formula; space group; theory; remark; top optical phonon [cm⁻¹]; measured
Sc2O3; P63/mmc; r²SCAN; without LO-TO splitting; 675; Sc2O3 (Ia-3): highest zone-centre phonon 669 cm⁻¹ (powder, Raman)